Calculated properties

compound  symmetry  system  method  remark  result  experiment
YCoNiP2  I-4m2  -  r2SCAN+SOC  -  anisotropy constant K -0.0034 MJ/m³; magneto-crystalline anisotropy energy E_MCA -0.0015 meV per magnetic atom  -
TiNi4Rh  P6/mmm  -  r2SCAN+SOC  -  orbital moment of Rh for c-axis magnetisation -0.001 Bohr magnetons; mL(Rh) with spins along the a direction 0.009 Bohr magnetons  -
Na(BF4)2  C2/m  -  r2SCAN+rVV10 shifted to the HSE06 gap  -  Abbe's number 5.8  -
ordered LiTa0.75Nb0.25O3  R3  substitutional Ti on the Nb site, at the defect's most favorable μ limit  r2SCAN with HSE06 band edges  -  formation energy (charge -1, Fermi level at VBM) 2.99 eV  -
TaSe4Cl6  P-1  -  r2SCAN+rVV10  -  formation energy -0.94 eV per atom  -
Bi6SiTe10  R-3m  -  r2SCAN+rVV10  has imaginary modes  softest phonon mode frequency (negative if unstable) -37 cm^-1; phonon cutoff frequency 223 cm^-1  -
1T-platinum(IV) sulfide  -  substitutional F on the S site  DD-RSH-CAM  -  E(+/0) - E_VBM 0.34 eV; donor ionization energy (+/0) 0.74 eV; acceptor ionization energy (0/−) 0.78 eV; E_CBM - E(0/−) 0.29 eV  -
Ni2Sc2O7  Fd-3m  Ni interstitial, assuming phase equilibrium with the bulk decomposition products  r2SCAN with HSE06 band edges  further charges may be stable  formation energy (charge +3, Fermi level at VBM) -0.40 eV; formation energy (charge +2, Fermi level at VBM) 0.35 eV  -
KTaP2O6(P2O7)  P212121  interstitial K, in the growth that favours it most  r2SCAN with HSE06 band edges  further charges may be stable  formation energy (charge +1, Fermi level at VBM) -2.56 eV; formation energy (charge 0, Fermi level at VBM) 1.52 eV  -
t-hafnia  -  substitutional Sc on the Hf site, at the defect's most favorable μ limit  r2SCAN with HSE06 band edges  -  formation energy (charge +1, Fermi level at VBM) 0.05 eV; formation energy (charge 0, Fermi level at VBM) 1.93 eV; formation energy (charge -1, Fermi level at VBM) 2.73 eV  -
Cs8Br4Cl3  C2/m  -  r2SCAN+rVV10  -  electron density-of-states effective mass 1.1 m_e; electron effective density of states (Nc) at room temperature 2.8e+19 per cm³; ΔE to next CB (same spin) 0.47 eV; hole effective mass mh* 2.5 m_e; valence-band density-of-states effective mass 3.4 m_e; valence-band effective DOS at room temperature 1.5e+20 per cm³  -
BaCuSeF  P4/nmm  based on the r2SCAN crystal structure  G₀W₀@PBE  -  theoretical band-gap energy 2.81 eV  band gap 3.0 eV (optical measurement)
Sc3Te  Cmcm  -  r²SCAN  -  ΘCW 84 K  -
Ba2CaBi2  Cmc21  -  HSE06+SOC  -  undoped thermopower S at 600 K with relaxation time inversely proportional to the DOS -669 uV/K; undoped thermopower S at 900 K with relaxation time inversely proportional to the DOS -481 uV/K  -
BaAu6Sn8  R-3  -  r²SCAN  -  magnitude of the Au quadrupole coupling constant 173 MHz; highest NQR transition frequency for Au 87.4 MHz  -
Rb3Ag2CuCl8  C2/m  -  r2SCAN+U+rVV10  -  theoretical smallest direct gap 0.66 eV  -
Ba3SrSb2O9  P-1  substitutional W on the Sb site, Wyckoff position 2i (0.31, 0.65, 0.34), at the chemical potential limit that most favours the defect  r2SCAN with HSE06 band edges  -  formation energy (charge +1, Fermi level at VBM) -2.78 eV; formation energy (charge -1, Fermi level at VBM) 5.17 eV  -
h-boron nitride  P63/mmc  vacancy-C pair (Vac_N–C_N)  HSE06  -  net spin moment at charge -2 0 Bohr magnetons  -
BiTeCl on SnS2  -  -  r2SCAN+rVV10 with HSE06 band edges  -  conduction band offset Ec(BiTeCl) − Ec(SnS2) -0.929 eV  -
Y4Ru2Au  R-3m  -  r²SCAN  -  electric field gradient Vzz at Au 0.85 ×10²¹ V/m²; Au-site field-gradient asymmetry parameter 0.00  -
Ba5Sb2OSe  P4/mmm  -  HSE06+SOC  -  undoped a-axis Seebeck coefficient at 600 K 26 uV/K; undoped a-axis Seebeck coefficient at 900 K -4 uV/K; Sc (undoped, 600 K) -704 uV/K; Sc (undoped, 900 K) -458 uV/K  -
Ba2P7Cl  P21/m  -  HSE06+SOC  -  intrinsic conductivity normalised by the scattering time τ along the axis of highest σ at 900 K 6.1e-05 ×10¹⁸ per Ω m s; undoped conductivity-to-relaxation-time ratio in the second most conductive principal direction at 900 K 1.2e-05 ×10¹⁸ per Ω m s; σ/τ (no doping, third principal direction, T = 900 K) 9.2e-06 ×10¹⁸ per Ω m s  -
Cu2ZnSnTe2Se2  Fmm2  -  r2SCAN+rVV10  -  1D u_rms(Cu) at 0 K 0.053 Å; 1D u_rms(Zn) at 0 K 0.050 Å; 1D u_rms(Sn) at 0 K 0.040 Å; 1D u_rms(Te) at 0 K 0.039 Å; 1D u_rms(Se) at 0 K 0.044 Å  -
TiCr2Ni9  P4/mmm  -  r2SCAN+SOC  -  orbital moment of Cr for c-axis magnetisation 0.007 Bohr magnetons; m_orb(Ti) for M ∥ [110] -0.005 Bohr magnetons; m_orb(Cr) for M ∥ [110] 0.004 Bohr magnetons  -